Computed values

Calculations on Pb3Sn2SeTe4 (space group I4mm) (-1.2% uniaxial strain along [100]) with hybrid DFT (HSE06) yield a calculated band gap of 0.38 eV.
With r2SCAN-L, we obtain for intermetallic Ti4Fe (space group I4/m, no. 87) (at p = 3 GPa) a DOS near EF (about ±0.2 eV) of 1.271 states/eV per atom.
Calculations on intermetallic RuAl2 (space group Fddd, no. 70) (+1% equibiaxial strain in (100), other strain components zero) with DFT (r2SCAN) yield a min. optical phonon freq. at Γ (imag. as negative) of 129.4 cm-1.
Calculations on intermetallic ZrCuAl2 (space group P4/mmm, no. 123) with SCAN+rVV10 yield a DOS near EF (about ±0.2 eV) of 0.377 states/eV per atom and a mean carrier speed at the Fermi energy of 5.733 10⁵ m/s.
Calculations on Al2PAs (space group I-42d, no. 122) with GFN1-xTB (tight binding) yield a min. optical phonon freq. at Γ (imag. as negative) of 82.42 cm-1.
With DFT-PBEsol, we obtain for rutile GeO2 (space group P42/mnm) (remark: without LO-TO splitting) a top zone-centre optical mode of 817 cm-1. Measurements on GeO2 (P42/mnm) find a highest zone-centre phonon of 873 cm⁻¹ (rutile-type, 300 K, micro-Raman spectroscopy).
With TM, we obtain for the strontium sulfide SrS (space group R3m, no. 160) an atomic volume of 27.4 Å^3/atom. As measured, SrS (Fm-3m) has a volume of 27.14 Å³/atom (diffraction).
Calculations on In2Al2PAs3 (space group P-4m2) (+1% biaxial strain in the (110) plane) with DFT-PBEsol (remark: without LO-TO splitting) yield a top zone-centre optical mode of 364 cm-1.
Calculations on intermetallic PtAu5 (space group C2/m, no. 12) with EAM (force field) (remark: without LO-TO splitting) yield a top zone-centre optical mode of 226 cm-1.
With hybrid DFT (HSE06), we obtain for CV2 (space group P-3m1, no. 164) (+1.2% [11-20] uniaxial strain) (remark: doubtful: the cells may differ in a second way, such as a distortion that only some of them made, so their differences needn't come from the stated change; without LO-TO splitting) a top zone-centre optical mode of 751 cm-1.
With hybrid DFT (HSE06), we obtain for EuCuSF (space group P4/nmm) a max. atomic spin moment ms of 6.855 Bohr magnetons.
Calculations on AlGeS2 (space group R-3m, no. 166) with DFT (r2SCAN) yield a ΔEf of -0.63 eV/atom.